Calculated properties

Task: estimate the PET-MAD-S 1.6 (machine-learned potential) result for In4AsPN2 (space group P-42m, no. 111).
Answer: Voigt–Reuss–Hill shear modulus 34.73 GPa, Young's modulus (Voigt–Reuss–Hill average) 92.13 GPa, enthalpy of mixing ΔH_mix from the P-43m end members In4AsP3 and In4AsN3 55.38 meV/atom, Poisson's ratio (Voigt–Reuss–Hill average) 0.327, estimated Vickers hardness (empirical correlation) 5.244 GPa and vL (polycrystal) 4.765 km s⁻¹

Q: What does MACE-MPA-0 (machine-learned potential) give for TiVCo2Si2 (space group P21/m, no. 11)?
A: The Voigt–Reuss–Hill shear modulus is 89.29 GPa and the Young's modulus (Voigt–Reuss–Hill average) is 231.6 GPa.

Task: estimate the Stillinger-Weber (force field) result for ordered HgTe0.75Se0.25 (space group P-43m, no. 215).
Answer: Voigt–Reuss–Hill shear modulus 15.23 GPa, Young's modulus (Voigt–Reuss–Hill average) 41.01 GPa, Γ-point frequency of the computational cell's topmost phonon branch 198.0 cm-1, enthalpy of mixing ΔH_mix from the F-43m end members HgTe and HgSe 5.745 meV/atom, Poisson's ratio (Voigt–Reuss–Hill average) 0.346 and vL (polycrystal) 2.820 km s⁻¹

Task: estimate the PBEsol result for LaSi2NbO8 (space group I-4m2, no. 119).
Answer: Voigt–Reuss–Hill shear modulus 66.82 GPa, Young's modulus (Voigt–Reuss–Hill average) 178.7 GPa, stiffness matrix element C11 330.6 GPa, stiffness matrix element C12 51.05 GPa and stiffness matrix element C13 122.5 GPa

Task: estimate the SevenNet-l3i5 (machine-learned potential) result for CaPbMg4S6O24 (space group P-3).
Answer: Voigt–Reuss–Hill shear modulus 31.66 GPa, Young's modulus (Voigt–Reuss–Hill average) 76.33 GPa, Γ-point frequency of the computational cell's topmost phonon branch 1205 cm-1, enthalpy of mixing ΔH_mix from the P63/m end members CaMg2S3O12 and PbMg2S3O12 -2.775 meV/atom, Poisson's ratio (Voigt–Reuss–Hill average) 0.205 and vL (polycrystal) 5.176 km s⁻¹

Task: estimate the SevenNet-l3i5 (machine-learned potential) result for Sn2SiGeO8 (space group Immm).
Answer: Voigt–Reuss–Hill shear modulus 110.7 GPa, Young's modulus (Voigt–Reuss–Hill average) 281.8 GPa, Γ-point frequency of the computational cell's topmost phonon branch 775.0 cm-1 and enthalpy of mixing ΔH_mix from the Cmmm end members SnSiO4 and SnGeO4 5.242 meV/atom

Task: estimate the PBE result for ordered Ga0.5Al0.5As0.75P0.25 (space group Fmm2, no. 42).
Answer: Voigt–Reuss–Hill shear modulus 42.30 GPa, Young's modulus (Voigt–Reuss–Hill average) 105.0 GPa, enthalpy of mixing ΔH_mix from the P-4m2 end members GaAlAs2 and GaAlP2 3.936 meV/atom, Poisson's ratio (Voigt–Reuss–Hill average) 0.242, estimated Vickers hardness (empirical correlation) 6.387 GPa and vL (polycrystal) 5.522 km s⁻¹

Task: estimate the PET-OMat-S (machine-learned potential) result for ordered Ta0.75Nb0.25SiC2 (space group I-4m2, no. 119).
Answer: Voigt–Reuss–Hill shear modulus 50.92 GPa, Young's modulus (Voigt–Reuss–Hill average) 140.0 GPa, Γ-point frequency of the computational cell's topmost phonon branch 710.3 cm-1 and enthalpy of mixing ΔH_mix from the P-4m2 end members NbSiC2 and TaSiC2 0.758 meV/atom

Task: estimate the r²SCAN result for ordered Ba0.5Sr0.5Zr0.5Ti0.5O3 (space group I-4, no. 82).
Answer: Voigt–Reuss–Hill shear modulus 98.58 GPa, Young's modulus (Voigt–Reuss–Hill average) 247.7 GPa, Γ-point frequency of the computational cell's topmost phonon branch 805.7 cm-1, Poisson's ratio (Voigt–Reuss–Hill average) 0.256, vL (polycrystal) 7.256 km s⁻¹ and shear sound speed (polycrystalline) 4.154 km s⁻¹

Task: estimate the SevenNet-0+D3(BJ) (machine-learned potential) result for InAlO3 (space group R3c).
Answer: Voigt–Reuss–Hill shear modulus 86.93 GPa, Young's modulus (Voigt–Reuss–Hill average) 222.8 GPa, stiffness matrix element C11 343.4 GPa, stiffness matrix element C12 149.3 GPa, stiffness matrix element C13 94.26 GPa and stiffness matrix element C33 222.2 GPa

Q: What does PET-OMat-S (machine-learned potential) give for Ag3As (space group P63cm)?
A: The Voigt–Reuss–Hill shear modulus is 13.67 GPa, the Young's modulus (Voigt–Reuss–Hill average) is 38.70 GPa, the stiffness matrix element C11 is 96.55 GPa, the stiffness matrix element C12 is 66.93 GPa, the stiffness matrix element C13 is 60.87 GPa and the stiffness matrix element C33 is 115.9 GPa.

Task: estimate the PET-OMat-S (machine-learned potential) result for ordered NbMoSe1.5S1.5 (space group Pm, no. 6).
Answer: Voigt–Reuss–Hill shear modulus 43.45 GPa, Young's modulus (Voigt–Reuss–Hill average) 108.8 GPa, Γ-point frequency of the computational cell's topmost phonon branch 407.6 cm-1, enthalpy of mixing ΔH_mix from the P21/m end members NbMoSe3 and NbMoS3 11.38 meV/atom, Poisson's ratio (Voigt–Reuss–Hill average) 0.252 and vL (polycrystal) 4.574 km s⁻¹

Q: What does SevenNet-0 (machine-learned potential) give for SnGeSi14 (space group R3)?
A: The Voigt–Reuss–Hill shear modulus is 20.51 GPa, the Young's modulus (Voigt–Reuss–Hill average) is 55.59 GPa, the stiffness matrix element C11 is 89.20 GPa, the stiffness matrix element C12 is 51.61 GPa, the stiffness matrix element C13 is 50.94 GPa and the stiffness matrix element C33 is 89.41 GPa.

Experiment gives TiN (Fm-3m) a shear modulus of 192 GPa (cubic), a Young's modulus of 450 GPa (298 K), a C11 of 625 GPa (cubic), a C12 of 165 GPa (cubic), a C44 of 163 GPa (cubic) and a Poisson's ratio of 0.25.
Task: estimate the PET-OMAD-S (machine-learned potential) result for rock-salt TiN (space group Fm-3m).
Answer: Voigt–Reuss–Hill shear modulus 166.3 GPa, Young's modulus (Voigt–Reuss–Hill average) 417.1 GPa, stiffness matrix element C11 594.8 GPa, stiffness matrix element C12 126.8 GPa, stiffness matrix element C44 131.9 GPa and Poisson's ratio (Voigt–Reuss–Hill average) 0.254

Q: What does bond-order (force field) give for Cd4TeSe3 (space group P-43m)?
A: The Voigt–Reuss–Hill shear modulus is 16.28 GPa, the Young's modulus (Voigt–Reuss–Hill average) is 43.23 GPa, the enthalpy of mixing ΔH_mix from the F-43m end members CdTe and CdSe is 4.681 meV/atom, the Poisson's ratio (Voigt–Reuss–Hill average) is 0.328, the vL (polycrystal) is 3.305 km s⁻¹ and the shear sound speed (polycrystalline) is 1.674 km s⁻¹.

As measured, Sn0.25Ge0.75Te (alloy, R3m) has a shear modulus of 16.5 GPa (resonant ultrasound spectroscopy at room temperature) and a Young's modulus of 42.9 GPa (resonant ultrasound spectroscopy at room temperature).
Task: estimate the PET-MAD-S 1.6 (machine-learned potential) result for ordered Sn0.25Ge0.75Te (space group Pm-3m, no. 221).
Answer: Voigt–Reuss–Hill shear modulus 30.66 GPa and Young's modulus (Voigt–Reuss–Hill average) 74.73 GPa